{"compound": "Th2Pd", "space_group": "I4/mcm", "method": "r2SCAN meta-GGA", "intraband plasma energy at the r2SCAN level [eV]": 3.86, "ρ(300 K) for 8 nm × 8 nm wire from r2SCAN [uOhm cm]": 66.0, "phonon-limited resistivity at 77 K from the Ziman formula (r2SCAN) [uOhm cm]": 11.41, "Drude relaxation time at 300 K (r2SCAN) [fs]": 6.5, "temperature coefficient of the phonon-limited resistivity at 300 K in r2SCAN [% per K]": 0.340, "maximum-to-minimum directional resistivity ratio from the r²SCAN functional": 1.03}
{"compound": "ScZnIn", "space_group": "P63mc", "method": "r2SCAN meta-GGA", "r2SCAN square-wire resistivity ρ (w = 8 nm, T = 300 K, any SOC correction included) [uOhm cm]": 43.3, "Drude relaxation time at 300 K (r2SCAN, with any spin-orbit correction) [fs]": 49.1, "electrical resistivity due to phonon scattering at 77 K in the Ziman approximation, using r2SCAN with any correction for spin-orbit interaction [uOhm cm]": 2.70, "plasma frequency ωp (r²SCAN, with any spin-orbit correction) [eV]": 2.39, "temperature coefficient of the phonon-limited resistivity at 300 K (r2SCAN, with any spin-orbit correction) [% per K]": 0.362, "resistivity along the most resistive direction divided by that along the least resistive (r²SCAN, any spin-orbit correction included)": 3.20}
{"compound": "ordered In0.5Al0.5Se", "space_group": "I4/mcm", "method": "r2SCAN meta-GGA", "formation energy per atom [eV/atom]": -0.80}
{"compound": "CsAsTe2", "space_group": "P21/c", "system": "(110)-oriented surface", "method": "r²SCAN+rVV10", "γ_surf [J m-2]": 0.22}
{"compound": "Sr3Fe2MoO9", "space_group": "P21/c", "method": "r²SCAN+U", "atomic volume [Å³ per atom]": 12.3}
{"compound": "Ga2Se5", "space_group": "C2/c", "method": "r2SCAN meta-GGA", "theoretical band gap Eg [eV]": 1.69}
{"compound": "MgZnSn2Sb4", "space_group": "I-4", "system": "(101) surface", "method": "r²SCAN+rVV10", "γ_surf [J m-2]": 0.60}
{"compound": "Ag3SbS4", "space_group": "Pmn21", "method": "r2SCAN meta-GGA", "electronic part of the relative permittivity at the r²SCAN level": 7.95}
{"compound": "TiTa2Mo", "space_group": "F-43m", "method": "r²SCAN+rVV10", "shear modulus μ [GPa]": 47, "E [GPa]": 131}
{"compound": "TaAl5", "space_group": "P6322", "method": "rev-vdW-DF2", "formation energy per atom [eV/atom]": -0.16}
{"compound": "ordered Hg0.5Zn0.5Se", "space_group": "I-42d", "method": "r²SCAN+rVV10", "B0 [GPa]": 60}
{"compound": "ordered GeTe0.8Se0.2", "space_group": "I4/mmm", "method": "r²SCAN+rVV10", "shear modulus μ [GPa]": 45, "E [GPa]": 105}
{"compound": "PdSe2 (palladium diselenide)", "space_group": "Pa-3", "method": "optB86b-vdW", "formation energy per atom [eV/atom]": -0.27}
{"compound": "Cu2HgSiTeS3", "space_group": "Cm", "method": "r²SCAN+rVV10", "formation energy per atom [eV/atom]": -0.37}
{"compound": "KTlO2", "space_group": "R-3m", "method": "r²SCAN+rVV10", "theoretical direct gap Eg^dir [eV]": 1.44}
{"compound": "Ca3Ru2O9", "space_group": "P-1", "method": "r2SCAN meta-GGA", "formation energy per atom [eV/atom]": -1.99}
{"compound": "CuVO4", "space_group": "Imma", "method": "Boltzmann equation in r²SCAN+U+rVV10", "relative contribution of phonon coherences to the lattice thermal conductivity at 300 K (BTE, r2SCAN+U) [%]": 8.30, "minimum over directions of the lattice thermal conductivity κl at 300 K from Boltzmann transport using r2SCAN with a Hubbard U correction [W/m-K]": 1.38, "ratio of κph along the most conductive direction to that along the least conductive (300 K, Boltzmann equation, r²SCAN+U)": 11.71, "mean relative phonon linewidth at 300 K (BTE, r2SCAN+U) [%]": 3.67, "average lattice thermal conductivity at 300 K (dispersion-corrected r2SCAN+U) [W/m-K]": 8.09}
{"compound": "KAuSn", "space_group": "I4/mmm", "method": "r2SCAN meta-GGA", "formation energy per atom [eV/atom]": -0.35}
{"compound": "ordered TbGe0.5Si0.5", "space_group": "Amm2", "system": "wavelength: 633, thickness: 10", "method": "PBEsol, from the optical spectrum", "free-carrier plasma frequency ωp [eV]": 3.70}
{"compound": "Sc2Rh5P2", "space_group": "P4/mmm", "method": "r²SCAN+rVV10", "formation energy per atom [eV/atom]": -1.04}
{"compound": "PbBi2S4", "space_group": "Pnma", "method": "phonons at Γ and the response to a field (r²SCAN)", "static dielectric constant used in AMSET": 113.2, "effective polar optical phonon energy ħω_po [meV]": 25}
{"compound": "chalcopyrite copper gallium ditelluride", "space_group": "I-42d", "method": "Boltzmann equation in r²SCAN+rVV10", "anisotropy factor κ_lat(max)/κ_lat(min) at T = 300 K from the BTE with the r2SCAN meta-GGA": 1.00, "smallest eigenvalue of the κL tensor at 300 K (r2SCAN-BTE) [W/m-K]": 13.12, "mean fractional phonon linewidth ⟨Γ/ω⟩ at T = 300 K from vdW-corrected r²SCAN [%]": 1.0, "direction-averaged lattice contribution to the thermal conductivity at 300 K from Boltzmann transport theory at the r2SCAN level [W/m-K]": 13.12, "experiment": "thermal conductivity 6.7 W/(m K) (300 K, less the electrons' part, lattice part)"}
{"compound": "K2S3", "space_group": "Cmc21", "method": "r2SCAN meta-GGA", "lattice thermal conductivity along the a axis at 300 K from the Boltzmann transport equation with r2SCAN [W/m-K]": 0.96, "lattice thermal conductivity along the b axis at 300 K (BTE, r2SCAN) [W/m-K]": 1.00, "phonon thermal conductivity along the c axis at 300 K from r2SCAN Boltzmann transport calculations [W/m-K]": 0.80, "mean free path above which phonons carry half of the heat at 300 K (Boltzmann transport, r²SCAN) [nm]": 8.0, "r2SCAN-BTE orientationally averaged lattice thermal conductivity at 300 K in the isotopically pure limit [W/m-K]": 0.92, "proportion of heat-carrying phonon scattering due to four-phonon interactions in an r2SCAN BTE calculation at 300 K [%]": 14.2}
{"compound": "SrP2O6 (strontium metaphosphate)", "space_group": "P21/c", "method": "r2SCAN meta-GGA", "theoretical band gap Eg [eV]": 6.32, "experiment": "SrP2O6 (amorphous): optical gap 6.8 eV (VUV transmission edge)"}
{"compound": "Y3HgC", "space_group": "Imma", "method": "r2SCAN meta-GGA", "magnetic moment [μB per atom]": 0.00}
{"compound": "ZnSb2O4", "space_group": "P42/mbc", "method": "r2SCAN meta-GGA", "ε∞": 4.50, "lowest optical phonon frequency at Γ [cm⁻¹]": 52, "max. Gamma-point phonon frequency (incl. LO/TO splitting) [cm⁻¹]": 740}
{"compound": "MgZnSnO4", "space_group": "P4122", "method": "r2SCAN meta-GGA", "theoretical density [g/cm^3]": 5.64, "energy above the convex hull of competing phases [meV per atom]": -16, "atomization energy per atom [eV/atom]": 4.68}
{"compound": "LiNb2O5", "space_group": "P-1", "method": "r2SCAN meta-GGA", "B0 [GPa]": 115}
{"compound": "Li3Ba2NbN4", "space_group": "C2/c", "method": "r²SCANh", "magnetic moment [μB per atom]": 0.00}
{"compound": "CaCu2O2", "space_group": "I41/amd", "method": "r²SCAN+rVV10", "theoretical density [g/cm^3]": 5.15, "energy above the convex hull of competing phases [meV per atom]": 87, "atomization energy per atom [eV/atom]": 4.80}
{"compound": "NiPdSi2", "space_group": "Pmc21", "method": "r2SCAN meta-GGA", "λ⟨ω²⟩ (r2SCAN) [meV²]": 195, "logarithmic moment ω_log of the Eliashberg spectral function at the r2SCAN level [meV]": 19.6}
{"compound": "SrZrGeO5", "space_group": "C2/c", "method": "HSE06 hybrid DFT", "atomic volume [Å³ per atom]": 14.2}